Calculated properties

Formula & Space group & Case & Theory & Mean atomic volume [Å³/atom] & experiment \\
\hline
monoclinic GaAl$_{6}$Sb$_{3}$As$_{4}$ & C2/m & - & r²SCAN & 21 & - \\
rhombohedral BaBiO3 & R-3 & +1.6% uniaxial strain along [0001] & M06-SX & 17 & unstrained BaBiO3 (R-3): volume = 16.58 Å³/atom (diffraction) \\
rhombohedral BeZn$_{4}$Te$_{5}$ & R3m & - & r²SCAN & 27 & - \\
tetragonal Ti$_{3}$MoRu$_{2}$ & P4/mmm & - & PET-OMat-S (machine-learned potential) & 15 & - \\
rhombohedral Ti$_{3}$N$_{2}$ & R$\bar{3}$c & - & PET-OMat-S (machine-learned potential) & 11 & - \\
rhombohedral FrRuF$_{6}$ & R$\bar{3}$m & - & r²SCAN+rVV10 & 18 & - \\
Nb2PdSi2 & Immm & - & GGA-PBEsol & 15 & - \\
tetragonal TaPd & P4/nmm & +1.6% uniaxial deformation along [100] & EAM (force field) & 17 & - \\
Sc4AuCu3 & P4/mmm & - & HSEsol & 17 & - \\
orthorhombic NiIr$_{3}$Co$_{4}$ & C222 & - & PET-OMat-S (machine-learned potential) & 12 & - \\
orthorhombic InGa$_{3}$P$_{4}$ & Amm2 & - & PET-OMAD-S+D3(BJ) (machine-learned potential) & 21 & - \\
SrCoCu2O4 & P4/mmm & - & HSE & 14 & - \\
orthorhombic TaPt$_{5}$ & Cmmm & pressure: 4 GPa & EAM (force field) & 15 & - \\
LaSc2NS2 & P-3m1 & - & MACE-MPA-0 (machine-learned potential) & 18 & - \\
trigonal Nb$_{2}$CuCS$_{2}$ & P3m1 & pressure: 7.5 GPa & GGA-PBEsol & 14 & - \\
monoclinic palladium diselenide (PdSe$_{2}$) & P2$_{1}$/c & pressure: 3 GPa & vdW-DF3-opt2 & 20 & PdSe2 (Pbca) at ambient pressure: volume = 21.20 Å³/atom (diffraction) \\
trigonal Ti$_{4}$W$_{5}$ & P$\bar{3}$m1 & - & PET-OMat-S (machine-learned potential) & 16 & - \\
TiCuZnGe & Pmmm & - & r²SCAN & 14 & - \\
L12 PtPd$_{3}$ & - & (001) biaxial strain, ε = -1% & optB86b-vdW & 15 & - \\
triclinic scandium thiophosphate (ScPS$_{4}$) & P$\bar{1}$ & - & rVV10 & 22 & - \\
trigonal HfV$_{2}$Rh$_{9}$ & P$\bar{3}$m1 & (0001) biaxial strain, ε = +1.6% & r²SCAN & 14 & - \\
tetragonal YInSc$_{2}$Te$_{2}$ & P4mm & - & GGA-PBEsol & 25 & - \\
antifluorite lithia & - & +1.6% uniaxial deformation along [110] & GGA-PBEsol & 8 & unstrained Li2O (Fm-3m): volume = 8.18 Å³/atom (diffraction) \\
TlHgInCl6 & P312 & - & r²SCAN & 31 & - \\